First-principles data

1. cubic boron arsenide: HSE06@PBE theoretical lowest direct bandgap 4.098 eV [measured: smallest direct gap = 4.12 eV (zinc blende, 300 K, spectroscopic ellipsometry)]
2. MgCd5Se3Te3 (P3m1), +1% uniaxial strain along [0001], other dimensions held: HSE06@PBE theoretical lowest direct bandgap 0.997 eV